Computed values

DFT-PBEsol predicts that tetragonal La2AlNiO6 [P4/mmm] (remark: doubtful) has a largest spin moment on one atom of 0.157 μB.

PBE+U predicts that monoclinic Sr4V2Fe7O17 [C2] has a largest spin moment on one atom of 4.290 μB.

DFT (r2SCAN) predicts that Tl3NiF6 [Fm-3m] has a largest spin moment on one atom of 1.610 μB.

DFT (r2SCAN) gives monoclinic NaFeBO3 [C2/c] a largest spin moment on one atom of 3.640 μB.

DFT-PBE predicts that rhombohedral Co3Sn2S2 [R-3m] has a largest spin moment on one atom of 0.280 μB. As measured, Co3Sn2S2 (R-3m) has an ordered moment of 0.3 μB (rhombohedral shandite, for Co, earlier transport measurements as cited).

PBE+U gives RbLiVO3 [Cmcm] a largest spin moment on one atom of 1.050 μB.

DFT-PBE gives BaCaMn2O6 [P-6m2] (remark: not the ground state) a largest spin moment on one atom of 2.720 μB.

hybrid DFT (HSE06) gives trigonal CdMn2Te3 [P3m1] (-2% uniaxial strain along [0001]) a largest spin moment on one atom of 4.424 μB.

DFT (r2SCAN) predicts that monoclinic RbCuFeF6 [C2/c] has a largest spin moment on one atom of 4.250 μB.

DFT-PBEsol gives PbVO3 [P4mm] (+1.5% biaxial strain in the (001) plane) a largest spin moment on one atom of 0.887 μB, an energy relative to the unstrained cell of 2.931 meV/atom and a mean in-plane stress, positive in tension of 2.175 GPa.

PBE+U gives monoclinic Mn2NiNb2O8 [C2/c] a largest spin moment on one atom of 4.570 μB.

DFT-PBE gives ScNiSn [Pnma] a largest spin moment on one atom of 0.000 μB.

vdW-DF-cx predicts that CoCl2 [P-3m1] has a largest spin moment on one atom of 2.474 μB. Measurements on CoCl2 (rhombohedral, R-3m) find an ordered moment of 3.1 μB (for Co, neutron diffraction).

DFT (r2SCAN) predicts that Cs4CdCo3F12 [C2] has a largest spin moment on one atom of 2.760 μB.

DFT-PBE gives GdScO3 [Pnma] (-0.5% biaxial strain in the (001) plane) a largest spin moment on one atom of 6.775 μB, an energy relative to the unstrained cell of 0.678 meV/atom and a mean in-plane stress, positive in tension of -1.395 GPa.

DFT-PBEsol gives cubic Ni4TiGeO8 [F-43m] (remark: not the ground state) a largest spin moment on one atom of 1.512 μB.

hybrid DFT (HSE06) predicts that CdCr2S4 thiospinel (+0.5% biaxial strain in the (001) plane) has a largest spin moment on one atom of 2.878 μB. As measured, unstrained CdCr2S4 (normal cubic spinel, Fd-3m) has an ordered moment of 3 μB (single crystal, for Cr, 2 K, SQUID magnetometry).

PBE+U predicts that RbCu2CoO3 [Pnma] has a largest spin moment on one atom of 2.870 μB.

rev-vdW-DF2 predicts that monoclinic MnCl2 [C2/m] (+3% shear strain between [010] and [100]) has a largest spin moment on one atom of 4.401 μB, an energy relative to the unstrained cell of 1.203 meV/atom and a shear stress of 0.578 GPa.

DFT-PBE predicts that Hf2Zr2Ni2In5 [P2/m] has a largest spin moment on one atom of 0.000 μB.

DFT-PBEsol predicts that tetragonal EuPd2Sn2 [P4/nmm] (+0.75% biaxial strain in the (100) plane) has a largest spin moment on one atom of 6.520 μB, an energy relative to the unstrained cell of 0.858 meV/atom and a mean in-plane stress, positive in tension of 0.829 GPa.

DFT-PBE gives Ba4Cd3Cr2As6 [Cmcm] a largest spin moment on one atom of 3.830 μB.

DFT-PBE gives tetragonal Ba2GaFeO4F2 [I4/mmm] (on the lattice of Ba2ScGaO4F2) a largest spin moment on one atom of 3.780 μB.

LDA+U gives R-MnO2 (remark: not the ground state) a largest spin moment on one atom of 2.805 μB. As measured, MnO2 (P42/mnm) has an ordered moment of 2.34 μB (for Mn).

HSEsol predicts that InGaCuO4 [R3m] has a largest spin moment on one atom of 0.775 μB.

mBJ predicts that orthorhombic FeTaO4 [F222] has a largest spin moment on one atom of 4.065 μB. In experiments on FeTaO4 (P42/mnm), the ordered moment is 2.96 μB (for Fe, 77 K).

DFT (r2SCAN) gives rhombohedral Ca2NiB6O12 [R-3] a largest spin moment on one atom of 1.710 μB.

PBE+U gives BaCd2V2O8 [R-3] a largest spin moment on one atom of 0.000 μB.

PBE+U predicts that monoclinic NaTlV2O6 [C2/c] has a largest spin moment on one atom of 0.000 μB.

DFT-PBEsol gives LaVO2S [P4/mmm] (remark: doubtful) a largest spin moment on one atom of 0.931 μB.

DFT-PBEsol predicts that monoclinic Li3Co2VO6 [C2/m] (-3% uniaxial strain along [010], other dimensions held) has a largest spin moment on one atom of 1.501 μB, an energy relative to the unstrained cell of 8.901 meV/atom and a uniaxial stress, positive in tension of -11.28 GPa.

PBE+U gives monoclinic MnSO3F [P21/c] a largest spin moment on one atom of 4.540 μB.